First-principles data

* MoS₂Se₂W (space group P6̄m2, no. 187), neutral S antisite on the Mo site (S(Mo)), 24-atom cell, chemical potentials of the pure elements: PBE+D3(BJ) formation energy 5.0 eV
* GaO₃Y (space group R3c, no. 161): PBE mean electron effective mass 0.44 electron masses
* AgF₈H₄Li₃ (space group R3̄m, no. 166): vdW-DF2 formation energy -2.2 eV per atom
* ordered Sn₀.₅Ge₀.₅O₂ (001) (space group P4̄2₁m, no. 113), 18.3 Å thick film: PBE0@PBE calculated smallest direct gap 2.534 eV
* tin diselenide (space group I4̄2d, no. 122): r2SCAN volume 32 Å³ per atom [expt.: SnSe2 (P-3m1): volume = 25.73 Å³/atom (diffraction)]
* Hf₃Ni₂Si₃ (space group Cmcm, no. 63): r2SCAN formation energy -0.9 eV per atom
* Al₃As₂Sb (space group I4̄m2, no. 119): PBEsol volume 25 Å³ per atom
* ordered In₀.₅Al₀.₅N (110) (space group I4̄2d, no. 122), 10.0 Å thick film: PBEsol surface energy 1.9 J/m²